1. Ag₂Al₂STe₃ in C2, No. 5, at 1.5 GPa: SevenNet-l3i5 (machine-learned potential) volume 27.9 Å³ per atom
2. Sc₄TiNbIn₆ in I4/mmm, No. 139: PBEsol volume 20.4 Å³ per atom
3. SnGe in C2/m, No. 12, at 2 GPa: r²SCAN+rVV10 volume 27.4 Å³ per atom
4. ZrSn₂S₄Se₂ in P3m1, No. 156, -3% strain applied along the [112̄0] axis: MACE-MPA-0+D3(BJ) (machine-learned potential) volume 22.5 Å³ per atom
5. Cd₂TiO₄ in C2/m, No. 12: AM05 volume 12.1 Å³ per atom
6. NbIrCo₄ in F4̄3m, No. 216: r2SCAN volume 12.4 Å³ per atom
7. MgSn3 in I4/mmm: MS1 volume 25.0 Å³ per atom
8. RhTeS₂ in C2/m, No. 12, ε_biax = +0.8% in the (001) plane: HISS volume 21.0 Å³ per atom
9. SrGeSSe in P4/mmm, No. 123: HSE06 volume 25.6 Å³ per atom
10. In₅GaAlAsSb₆ in Cm, No. 8: HISS volume 31.6 Å³ per atom
11. Cd7Sn in Fm-3m: r²SCAN+SOC volume 22.4 Å³ per atom
12. Mn₂Pb in P6₃/mmc, No. 194: r2SCAN (remark: doubtful) volume 19.2 Å³ per atom
13. Hf₃C₂F in P3̄m1, No. 164: r2SCAN volume 13.3 Å³ per atom
14. RbLaIn2Cl6 in R3: r²SCAN+rVV10+SOC (remark: doubtful: it relaxed to a cell whose proportions differ from the given one's by over 8%) volume 32.7 Å³ per atom
15. Nb2WMo in Pmmm: vdW-DF2 volume 17.9 Å³ per atom
16. half-Heusler NbIrSn: r²SCANh volume 19.7 Å³ per atom
17. CuAuZnPbSe₄ in I4̄, No. 82: PBEsol volume 24.8 Å³ per atom
18. Al₂NP in Pmc2₁, No. 26, -4.5% strain applied along the [010] axis: WC volume 14.6 Å³ per atom
19. CdI2-type SiS₂: r²SCAN+rVV10 volume 18.2 Å³ per atom [experimental value: SiS2 (I-42d): volume = 21.34 Å³/atom (diffraction)]
20. HfRuNiSi2 in I-4m2: MACE-MPA-0 (machine-learned potential) volume 14.6 Å³ per atom
21. NbP₂ in C2/m, No. 12, ε_biax = +1% in the (001) plane: HSEsol volume 15.7 Å³ per atom
22. MgCdZnS₃ in P6₃mc, No. 186: PBEsol volume 22.1 Å³ per atom
23. Mo₃Ru₂Cu₃ in P4̄m2, No. 115: WC volume 13.6 Å³ per atom
24. galena (PbS) in Fm3̄m, No. 225: rVV10 volume 27.5 Å³ per atom [experimental value: volume = 26.15 Å³/atom (diffraction)]